First-principles data

We ran HSE06 on RhPd₂Sn (P4/mmm) (in the unit cell of RhNi₂Sn) and found that its calculated band gap is 0.0 eV. We ran r2SCAN on Y4AsP2Se (P2/m) (-1.5% biaxial strain in the (001) plane) and found that its lowest optical phonon at the zone centre (negative if imaginary) is 105.0 cm⁻¹. We ran HSE06+D3(BJ) on LiZnCl₃ (Cmc2₁) and found that its lowest optical phonon at the zone centre (negative if imaginary) is 40.86 cm⁻¹. When Na₄AlInI₆ (C2/m) is calculated with r2SCAN, the mean distance from Al to its 6 nearest neighbours is 3.325 Å and the mean distance from In to its 6 nearest neighbours is 3.419 Å. When Bi₄As₂Se₃ (P3̄m1) (uniaxial strain ε = -1% along [11̄00]) is calculated with HSE06+D3, the calculated smallest direct gap is 0.815 eV, the energy relative to the unstrained cell is 0.853 meV/atom and the uniaxial stress, positive in tension is -0.851 GPa. We ran PET-OMAD-S (machine-learned potential) on α-quartz SiO2 (P3221) (remark: without LO-TO splitting) and found that its highest zone-center phonon is 1124 cm⁻¹. In experiments on SiO2 (P3221), the highest zone-centre phonon is 1157 cm⁻¹ (1.5 K, infrared reflectivity fit). We ran HSE06 on ordered Si₀.₅Ge₀.₅ (Imm2) (P = 0.5 GPa) and found that its calculated band gap is 0.6 eV. Experimentally, Si0.5Ge0.5 (alloy, amorphous) has an optical gap of 1.43 eV (film, hydrogenated a-Si,Ge:H, about 50 at.% Ge, magnetron sputtered, Tauc plot). When Ca2MgF6 (I4/mmm) is calculated with r2SCAN, the hole mass (harmonic mean over directions) is 2.768 m_e. When AlSiS (R-3m) is calculated with HSE06+D3(BJ), the calculated smallest direct gap is 2.262 eV. When tetragonal SrC2 (I4/mmm) (-4.5% biaxial strain in the (001) plane, other dimensions held) is calculated with r2SCAN, the calculated band gap is 1.6 eV. When ordered Cs₁.₅Rb₀.₅Te (P4̄m2) is calculated with PET-OMAD-S (machine-learned potential), the volume is 55 Å³ per atom. When MnNiO₂ (Cmmm) is calculated with SevenNet-0 (machine-learned potential), the volume is 10 Å³ per atom. We ran PBEsol on Mg3ZnSe4 (R-3m) and found that its electron effective mass is 0.26 electron masses. We ran HSE06 on CaAl (P6₃/mmc) and found that its volume is 32 Å³ per atom. When W₂Nb₃C₅ (P6̄m2) is calculated with r2SCAN, the resistivity from phonons at 300 K (in the basal plane) is 32.97 μΩ cm, the resistivity from phonons at 300 K (along c) is 132.7 μΩ cm, the electron-phonon coupling constant λ is 0.856 and the electrons' mean free path at 300 K is 2.707 nm. When HfSnO₄ (C2/c) is calculated with PBEsol, the formation energy is -2.6 eV per atom. When Ti₂VB₆ (P6/mmm) is calculated with r2SCAN, the density is 4.731 g/cm³, the mean distance to the nearest neighbour is 1.936 Å, the lattice constant a is 5.216 Å, the lattice constant c is 3.151 Å and the mean distance from the V site to its 12 nearest neighbours is 2.340 Å. When Ir₂PdAl₃ (P4/mmm) (in the unit cell of Ir₂PdGa₃) is calculated with PBEsol, the calculated band gap is 0.0 eV. We ran PBEsol on ordered LaSb₀.₂₅As₀.₇₅ (Pm3̄m) and found that its volume is 30 Å³ per atom. When Na₄AuHCl₂ (P2/m) is calculated with r2SCAN+D3(BJ)-ATM, the static dielectric constant is 12. We ran PBEsol on TiCu₄Al (F4̄3m) (remark: without LO-TO splitting) and found that its highest zone-center phonon is 382 cm⁻¹. When BaYCuSe₃ (Cmcm) ((001)-plane biaxial strain: -2%) is calculated with r2SCAN, the energy relative to the unstrained cell is 7.675 meV/atom and the mean in-plane stress, positive in tension is -2.455 GPa. We ran PET-OMAD-S (machine-learned potential) on InGa₃AlAs₅ (R3m) and found that its lowest optical phonon at the zone centre (negative if imaginary) is 35.65 cm⁻¹, its mean lattice thermal conductivity at 300 K is 14.81 W/(m K), its lattice thermal conductivity across the c axis at 300 K is 17.64 W/(m K), its lattice thermal conductivity along the c axis at 300 K is 9.150 W/(m K) and its mean lattice thermal conductivity at 300 K with a single isotope of each element is 14.93 W/(m K). When Ba3Sr3S2Se4 (C2) is calculated with HSE06, the calculated smallest direct gap is 3.277 eV.